Simulation summary

Task: estimate the r²SCAN result for CoH3Ti [Cmcm, #63].
Answer: atomic volume 6.8 Å3/atom

Task: estimate the r²SCAN result for Pd5SeZn [P4/mmm, #123].
Answer: total magnetic moment per atom 0.00 Bohr magnetons per atom

Q: What does a calculation of effective masses (r²SCAN on HSE06's structure, without spin-orbit coupling) give for Cu2S3Si [Imm2, #44]?
A: The ⟨m_h*⟩ is 1.09 m_e, the m*_DOS,e is 1.19 m_e, the effective electron mass m_n* in the direction of lowest mass is 0.19 m_e, the m*_e along the heaviest axis is 4.27 m_e, the energy of the next band above the CBM at the same k-point, relative to the CBM is 2.07 eV and the m*_DOS,h is 2.15 m_e.

Task: estimate the r²SCAN+rVV10 result for galena (PbS).
Answer: energy relative to the most stable decomposition products -355 meV atom⁻¹

Q: What does r²SCAN+rVV10 give for InKO [C2/m, #12]?
A: The total magnetic moment per atom is 0.00 Bohr magnetons per atom.

Q: What does HSE06 give for BaPtSe [Cmcm, #63]?
A: The calculated band gap is 0.95 eV.

Task: estimate the PBEsol, for the best-conducting or the mean polarisation result for Al2Pd [Fm-3m, #225] (wavelength: 633, thickness: 10).
Answer: energy ħω_pl of the lowest plasma resonance (highest-conductivity or mean polarisation) 2.63 eV

Q: What does PBEsol, fully quasi-harmonic give for LuO4P [Cmcm, #63]?
A: The fully quasi-harmonic average linear thermal expansivity at 300 K using the PBEsol functional is 8.3 10⁻⁶/K.
Experiment gives LuO4P (zircon, I41/amd) a linear thermal expansion coefficient of 6.44 10⁻⁶/K (298 to 1273 K, average over axes, high-temperature XRD).

Q: What does PBEsol give for KPtSi [Pnma]?
A: The formation energy per atom is -0.37 eV atom⁻¹.

Q: What does r²SCAN give for perovskite MnO3Sm?
A: The atomic volume is 11.7 Å3/atom.
Experiment gives it a volume of 11.66 Å³/atom (296 K, diffraction).

Q: What does r²SCAN+rVV10, from the Fermi surface give for Mo2TcTe3Tl [P21/m, #11]?
A: The average plasma frequency ω_p is 2.00 eV.

Q: What does Boltzmann equation in r²SCAN+rVV10 give for As2SrZn2 [P-3m1, #164] (temperature: 300, grain: 50)?
A: The κ_l,avg (300 K, phonon BTE, r2SCAN) is 5.66 W/m·K and the vdW-corrected r2SCAN lattice thermal conductivity κ_lat with 50 nm grains at 300 K is 3.0 W/m·K.